Simulation summary

Experimentally, Co4N (Pm-3m) has an ordered moment of 1.48 μB (film, for Co, 300 K, XMCD). At the TASK level, cubic cobalt nitride (Co$_4$N) (Pm$\bar{3}$m) ((111)-plane biaxial strain: +1.5%) shows a density of states within about 0.2 eV of the Fermi level of 0.921 states/eV per atom, a spin polarisation near the Fermi level of -88.84 % and a largest spin moment on one atom of 2.082 μB.

According to LAK, KTlPb2Cl6 (R3) (remark: doubtful: it includes the strain energy of another functional's geometry) has a formation energy of -1.66 eV per atom.

According to LDA, Mg3V2O8 (Cmce) has a volume of 10.8 Å³ per atom.

At the HSE06+D3 level, monoclinic C$_3$BrN (P2$_1$/m) (at 1 GPa) shows a lowest optical phonon at the zone centre (negative if imaginary) of 37.85 cm⁻¹.

At the vdW-DF3-opt1 level, W2Re2TeSSe6 (Pm) shows a formation energy of -0.33 eV per atom.

According to HSE06+D3(BJ), TiPtS3Te (P3m1) has a lowest optical phonon at the zone centre (negative if imaginary) of 43.71 cm⁻¹.

According to GGA-PBEsol, orthorhombic In$_2$Al$_3$As$_3$P$_2$ (Imm2) (at 4 GPa) (remark: doubtful) has a static dielectric constant of 12.2.

According to GGA-PBEsol, tetragonal TlInTe2 (I4/mcm) (at 4.5 GPa) (remark: without LO-TO splitting) has a highest zone-center phonon of 194 cm⁻¹.

According to LDA, trigonal WHf$_2$S$_5$Te (P3m1) has a formation energy of -1.13 eV per atom.

At the HSE level, hexagonal intermetallic TaZr$_2$ (P6/mmm) shows a volume of 20.9 Å³ per atom.

According to r²SCAN, LiCaCoH6 (F-43m) (+1% biaxial strain in the (110) plane) has a density of 2.388 g/cm³, a mean distance to the nearest neighbour of 1.714 Å, a shortest distance from Ca to its first shell of neighbours of 2.378 Å, a longest distance from Ca to its first shell of neighbours of 2.416 Å and a strain normal to the (110) plane of -0.712 %.

In the lab, unstrained Si3N4 (P63/m) shows a volume of 10.39 Å³/atom (150 K, diffraction). At the r²SCAN level, beta-Si$_3$N$_4$ (P6$_3$/m) ((0001)-plane biaxial strain: +0.5%) shows a volume of 10.5 Å³ per atom.

At the HSE12+SOC level, Zn5S2Se2Te (R3m) shows a volume of 22.9 Å³ per atom.

At the GGA-PBEsol level, trigonal indium selenide (In$_2$Se) (P$\bar{3}$m1) (remark: without LO-TO splitting) shows a highest zone-center phonon of 132 cm⁻¹.

At the r2SCAN+D3(BJ) level, triclinic NS$_2$O (P$\bar{1}$) (at 8 GPa) shows a lowest optical phonon at the zone centre (negative if imaginary) of 42.26 cm⁻¹.

According to r2SCAN+D4, rhombohedral As$_2$SSe$_2$ (R$\bar{3}$m) has a formation energy of -0.12 eV per atom.